MACE-MPA-0 (a learned potential that was trained on PBE), at its own relaxed structure and not DFT's run on B2 HfCo (space group Pm-3m) finished: mean atomic volume = 15.6 Å3/atom [expt.: volume = 15.84 Å³/atom (diffraction)]
vdW-DF2 run on perovskite BaZrS3 finished: mean atomic volume = 26.7 Å3/atom